First-principles data

NiO2, sheet
functional: WC
ionization energy: 8.12 eV

rhombohedral CoNi3 (space group R-3m), -0.5% uniaxial strain along [0001]
functional: MEAM (force field)
energy relative to the unstrained cell: 0.246 meV/atom
uniaxial stress, positive in tension: -1.462 GPa

orthorhombic Al3PAs2 (space group Imm2)
functional: revPBE
hole mass (harmonic mean over directions): 0.285 m_e

orthorhombic Li3Mg3Ag2 (space group Amm2), +2% biaxial strain in the (001) plane
functional: GGA-PBEsol
volume: 18.5 Å³/atom

orthorhombic Ni2Fe3 (space group Immm)
functional: MACE-MPA-0 (machine-learned potential)
lowest optical phonon at the zone centre (negative if imaginary): 96.23 cm⁻¹

CoAg2Cu (space group P-6m2)
functional: r²SCAN
net magnetic moment: 0.51 μB/atom

cubic MnPdNiGe (space group F-43m)
functional: GGA-PBEsol
theoretical band gap: 0.00 eV

monoclinic Ti2PtNiSi4 (space group Pm), +0.8% biaxial strain in the (001) plane
functional: GGA-PBE
longest distance from Si to its first shell of neighbours: 2.905 Å
strain normal to the (001) plane: -0.782 %

Ga3TeSeS, 2D form
functional: GGA-PBEsol
theoretical smallest direct gap: 1.815 eV

trigonal InAl3P2As2 (space group P3m1), on the lattice of GaAl3P2As2
functional: GW (G₀W₀@PBEsol)
theoretical smallest direct gap: 1.724 eV

orthorhombic NbW2ReS8 (space group Pmm2)
functional: HSE06@PBE
theoretical band gap: 1.11 eV

hexagonal WO3 (space group P6/mmm)
functional: GGA-PBEsol
volume: 15.1 Å³/atom
measured: volume 14.99 Å³/atom (diffraction)

rock-salt GeS
functional: PBE+SOC
volume: 20.1 Å³/atom
measured: GeS (Pnma): volume 20.48 Å³/atom (diffraction)

rhombohedral Mg (space group R-3m)
functional: MACE-MPA-0 (machine-learned potential)
volume: 22.8 Å³/atom
measured: Mg (P63/mmc): volume 23.24 Å³/atom (diffraction)

SnSi3Ge4 (space group Amm2), -3% biaxial strain in the (010) plane, other dimensions held
functional: rSCAN
theoretical band gap: 0.00 eV

orthorhombic Lu3La3Ga2O10 (space group Fmm2)
functional: GGA-PBEsol
mean electron effective mass: 1.21 m_e